Task: estimate the GGA-PBE result for InBP2 in R3m (+1% isotropic strain within the (0001) plane).
Answer: V/N 18.8 Å3/atom

Q: What does GFN1-xTB (tight binding) give for Ga7AlN2As6 in R3m?
A: The V/N is 20.9 Å3/atom.

Task: estimate the r²SCAN result for Ga5P4As in I-4.
Answer: V/N 20.7 Å3/atom

Task: estimate the GGA-PBEsol result for GeSiO4 in P-6m2.
Answer: V/N 18.9 Å3/atom

Task: estimate the SevenNet-0 (machine-learned potential) result for La2ScAlO6 in R-3 (-1.6% biaxial strain in the (0001) plane).
Answer: V/N 12.1 Å3/atom

Q: What does GGA-PBE give for Ta4MnZn3Al4 in Amm2?
A: The V/N is 15.2 Å3/atom.

In experiments on RuAl (Pm-3m), the volume is 13.39 Å³/atom (diffraction).
Task: estimate the LAK result for CsCl-type RuAl.
Answer: V/N 13.6 Å3/atom

Q: What does MACE-MPA-0 (machine-learned potential) give for InGa4AlN6 in Cm (+1% [100] uniaxial strain)?
A: The V/N is 12.2 Å3/atom.

Q: What does GGA-PBEsol give for Ba4Sb3 in I-43d?
A: The V/N is 39.3 Å3/atom.

Q: What does PBE+D3(BJ) give for Hf2TiSe6 in P-3m1 (+2.4% isotropic strain within the (11-20) plane)?
A: The V/N is 23.9 Å3/atom.

Q: What does PET-OMAD-S+D3(BJ) (machine-learned potential) give for GaAlN2 in P3m1 (P3m1 order with 17% unlike pairs)?
A: The V/N is 10.7 Å3/atom.

Task: estimate the GGA-PBE result for Cs2Se in P2_1/c.
Answer: V/N 46.5 Å3/atom